First-principles data

[TPSS] GeSi₂ (Pmna) (remark: doubtful): calculated width of the largest electronic gap close to EF = 0.467 eV, calculated highest occupied to lowest unoccupied eigenvalue gap = 0.467 eV
[TASK] Br₉CsHf₂ (P2/c), Cl_Br center (site 1 of 5), doped with 5.56% chlorine: calculated width of the largest electronic gap close to EF = 4.243 eV, calculated highest occupied to lowest unoccupied eigenvalue gap = 4.243 eV
[HSE06] Ga₂S₂Te (I4₁md), I_Te center, substituted fraction x = 1/6: calculated width of the largest electronic gap close to EF = 2.330 eV, calculated highest occupied to lowest unoccupied eigenvalue gap = 0.000 eV
[HISS] KLaS2 (R-3m), Ti substituting for La, 1 in 7: calculated width of the largest electronic gap close to EF = 3.440 eV, calculated highest occupied to lowest unoccupied eigenvalue gap = 3.440 eV, M_tot per cell = 1 μ_B, largest on-site spin moment = 0.935 μ_B [measured: KLaS2 (R-3m): band gap = 3.82 eV (doped, band edge in photoluminescence excitation)]
[evGW0@r²SCAN] α-cristobalite-type BeF₂: calculated width of the largest electronic gap close to EF = 13.71 eV, calculated highest occupied to lowest unoccupied eigenvalue gap = 13.71 eV
[HSE06] Al₂Ga₃InSb₆ (C2), Al_Ga⁰ center (site 2 of 3), 36-site supercell: calculated width of the largest electronic gap close to EF = 1.115 eV, calculated highest occupied to lowest unoccupied eigenvalue gap = 1.115 eV
[HSE06] Ge₉Si₅ (Cm): calculated width of the largest electronic gap close to EF = 1.019 eV, calculated highest occupied to lowest unoccupied eigenvalue gap = 1.019 eV
[r²SCAN+rVV10] Fr2CdTe2 (Ibam), Sb substituting for Te, 1 in 12 (remark: doubtful): calculated width of the largest electronic gap close to EF = 1.036 eV